[PBEsol+DMFT] Nb₂MoO₆ (P3̄1c, No. 163): calculated band gap = 0.00 eV
[HISS] plutonium(III) fluoride (PuF₃) (P6₃/mmc, No. 194): calculated band gap = 5.59 eV
[PBEsol] La₅P₄Sb (C2/m, No. 12), biaxial ε∥ = +0.5%, (001) plane: calculated band gap = 0.00 eV
[PBEsol] NbSnTe4, sheet: calculated band gap = 0.00 eV
[MS1] Fe₅Si (P4/mmm, No. 123): calculated band gap = 0.00 eV
[BLYP] Sc₃Ag₃Te₂Se₄ (C2/m, No. 12): calculated band gap = 0.58 eV
[SCAN0] NaLiBeGeSe₄ (I4̄, No. 82), +1% strain along the [001] axis, no transverse cell relaxation: calculated band gap = 3.96 eV
[HSE06] NaInGa₄Se₈ (P4̄2m, No. 111): calculated band gap = 1.58 eV
[HSE06@PBE] Pb4Sn2S3Se3 (Cm) (remark: doubtful: the gap is so narrow that the bands may be crossed or inverted): calculated band gap = 0.14 eV
[vdW-DF-cx] Sc₆Zn₆In₂Sn (C2/m, No. 12): calculated band gap = 0.00 eV
[LDA] gamma-gallium monoselenide: calculated band gap = 0.76 eV; vs measured: band gap = 2.0 eV
[HSE06] Zr2TiAg3 (P4/mmm), on the lattice of Zr2TiZn3: calculated band gap = 0.00 eV
[GLLB-SC] LiGaCl4 (I-4), at 1 GPa: calculated band gap = 7.85 eV
[r²SCAN-L] B2 titanium monoaluminide: calculated band gap = 0.00 eV; vs measured: TiAl (P4/mmm): band gap = 0 eV (metallic, no gap)
[r2SCAN] NiPtPdSi3 (P4mm), at 20 GPa: calculated band gap = 0.00 eV
[PBEsol+U] digadolinium carbide (Gd₂C) (R3̄m, No. 166), -2% strain applied along the [0001] axis: calculated band gap = 0.00 eV
[HSE06] anticotunnite dimagnesium silicide, -1.6% strain applied along the [001] axis: calculated band gap = 0.00 eV; vs measured: unstrained Mg2Si (antifluorite, Fm-3m): band gap = 0.77 eV (0 K)
[HISS] UGeSe (I4/mmm), +1.5% uniaxial strain along [001]: calculated band gap = 0.00 eV
[HSE06] ζ-V₄C₃: calculated band gap = 0.00 eV
[r2SCAN] Mg₂Pb₂P₃As (C2, No. 5): calculated band gap = 0.59 eV
[HSE06] beta-ZrSi (Cmcm), -3% uniaxial strain along [001]: calculated band gap = 0.00 eV; vs measured: unstrained ZrSi (phase not stated): band gap = 0 eV (metallic, no gap)
[PBEsol] Fe₂In₃ (P3̄m1, No. 164), biaxial ε∥ = +1%, (0001) plane: calculated band gap = 0.00 eV
[RS-DDH] Ga₄BP₅ (R3m, No. 160), 9 GPa: calculated band gap = 1.45 eV
[HSE06] zinc germanium diphosphide (ZnGeP₂) (Fdd2, No. 43): calculated band gap = 1.96 eV; vs measured: ZnGeP2 (chalcopyrite, I-42d): band gap = 2.2 eV (0 K, direct)